First-principles data

r2SCAN+rVV10 predicts that AgBiP2Se6 in R3 has a magnetic moment per atom of 0.00 μB per atom. HSEsol predicts that braggite (PdPt3S4) has a volume per atom of 16.6 Å³/atom. r2SCAN meta-GGA gives ZrMnP in Pnma a modulus of rigidity of 111 GPa and a modulus of elasticity in tension of 271 GPa. r2SCAN+rVV10 gives AgF2 (silver difluoride) in C2/m a volume per atom of 13.2 Å³/atom. As measured, AgF2 (Pbca) has a volume of 13.59 Å³/atom (diffraction). r2SCAN meta-GGA gives KLiBe2H6 in C2 a volume per atom of 10.9 Å³/atom. r2SCAN meta-GGA predicts that LaLuWO6 in P21 has a volume per atom of 14.6 Å³/atom. r2SCAN meta-GGA predicts that LiCoSeS in I212121 has a maximum local moment m_max of 2.11 Bohr magnetons, a magnetization of 0.00 T, a magnitude of the spin polarization at the Fermi level of 0.0 % and an energy by which FM order is favored over the best competing order of -118.1 meV per magnetic atom. GW (G0W0 from r2SCAN) predicts that Ca3N2 in R-3c has a computed electronic band gap of 1.86 eV. Measurements on Ca3N2 (α, anti-bixbyite, Ia-3) find a band gap of 1.55 eV. GGA-PBE gives BaMnGe in P4/nmm a D_calc of 4.93 g/cm³, an energy relative to competing phases of 108 meV per atom, a cohesion energy of 3.48 eV atom⁻¹ and a DOS(EF) of 0.44 per eV per atom. GGA-PBE predicts that elpasolite Rb2KFeF6 has a magnetic moment per atom of 0.00 μB per atom. r2SCAN meta-GGA predicts that Ti5AlSb3 in P63/mcm has a D_calc of 6.51 g/cm³, a cohesion energy of 4.41 eV atom⁻¹ and a DOS(EF) of 0.587 per eV per atom. r2SCAN meta-GGA predicts that TlCdF3 (thallium cadmium fluoride) in P4mm has a computed electronic band gap of 4.34 eV. r2SCAN meta-GGA gives Rb3KAu2Sb2 in Pm a D_calc of 5.24 g/cm³, an energy relative to competing phases of 2 meV per atom and a cohesion energy of 2.49 eV atom⁻¹. r2SCAN, of the electrons alone gives Li6MgMoO6F2 in Fm-3m a n of 1.891 and a double refraction of 0.000. GGA-PBE gives NiPtO3 in R-3 a maximum local moment m_max of 1.43 Bohr magnetons, a magnetization of 0.00 T and an energy by which FM order is favored over the best competing order of -26 meV per magnetic atom. r2SCAN meta-GGA predicts that K3Mn2CoP3 in Pmmn has an enthalpy of formation of -0.55 eV atom⁻¹. HSEsol gives RbCu2Br3 in Cmcm an enthalpy of formation of -0.98 eV atom⁻¹. r2SCAN meta-GGA predicts that Ac2NiH6 in P21/m has a volume per atom of 14.1 Å³/atom. r2SCAN meta-GGA predicts that Mg2ScRuO6 in C2 has a D_calc of 4.49 g/cm³, an energy relative to competing phases of 33 meV per atom and a cohesion energy of 5.59 eV atom⁻¹. PBEsol+DMFT at 600 K gives Ag2RuO4 in Fd-3m (double counting: following, kelvin: 600) a magnetic-ion share of the DOS at whichever edge of that gap has the smaller share of 0.0 %. r2SCAN meta-GGA predicts that LuCoNi2B2 in P6/mmm has an enthalpy of formation of -0.50 eV atom⁻¹. GGA-PBE gives TaMnCo2As2 in I-42d a maximum local moment m_max of 3.48 Bohr magnetons, a magnetization of 0.51 T, a magnitude of the spin polarization at the Fermi level of 100 % and an energy by which FM order is favored over the best competing order of 70 meV per magnetic atom. r2SCAN+rVV10 gives RbFe2As2 in I4/mmm an enthalpy of formation of -0.35 eV atom⁻¹. r2SCAN meta-GGA gives NaP in C2221 an enthalpy of formation of -0.45 eV atom⁻¹.